[r2SCAN+rVV10] LiBe2PCl2 (space group P-3m1): V/N = 15.6 Å³/atom
[DFT-r2SCAN] LaRh4Sb12 (space group Im-3): magnetic moment per atom = 0.00 μ_B/atom
[DFT-PBE] Ta3Os (space group Fm-3m): V/N = 16.9 Å³/atom
[r2SCANh] BeScGaS4 (space group Pnma): formation energy = -1.44 eV/atom
[r2SCANh] CsTaN2 (space group I-42d): calculated lowest direct bandgap = 3.27 eV, crystal density = 6.70 g cm⁻³, ΔE vs. competing phases = -248 meV/atom [experimental value: CsTaN2 (Fd-3m): band gap 2.2 eV (powder, diffuse reflectance)]
[DFT-HSE06] Lu4N2S3 (space group Pnnm): calculated band gap = 2.15 eV
[DFT-PBE] Re3Al (space group Pm-3n): incompressibility = 287 GPa
[DFT-PBE] monoclinic TaNi3: formation energy = -0.37 eV/atom
[r2SCAN+rVV10] Th(PO4)I (space group P21/c): crystal density = 5.53 g cm⁻³
[r2SCAN+rVV10] RuTcI6 (space group R3): maximum local moment m_max = 2.12 Bohr magnetons, magnetic polarization J = 0.00 T, magnetic energy difference ΔE = E_other − EFM (lowest-energy other order) = -9 meV per magnetic atom
[r2SCAN+rVV10] KTiVO5 (space group P21/c): incompressibility = 79 GPa
[DFT-r2SCAN] Sc2Co3Al (space group R32): maximum local moment m_max = 1.68 Bohr magnetons, magnetic polarization J = 0.45 T, unsigned degree of spin polarisation at EF = 13 %, magnetic energy difference ΔE = E_other − EFM (lowest-energy other order) = 50 meV per magnetic atom
[r2SCAN+rVV10] La2Ni5C3 (space group P4/mbm): crystal density = 7.40 g cm⁻³, ΔE vs. competing phases = -42 meV/atom, E_coh = 5.94 eV/atom, electronic density of states at the Fermi level N(EF) = 0.23 per eV per atom
[DFT-r2SCAN] BaZn2Sb2 (space group Pnma), treated as non-magnetic: crystal density = 6.09 g cm⁻³, E_coh = 2.69 eV/atom
[r2SCANh] TlAcSe2 (space group R-3m): ΔE vs. competing phases = 2 meV/atom
[DFT-PBE] SmBi2O4Cl (space group P4/mmm): crystal density = 7.81 g cm⁻³, ΔE vs. competing phases = -73 meV/atom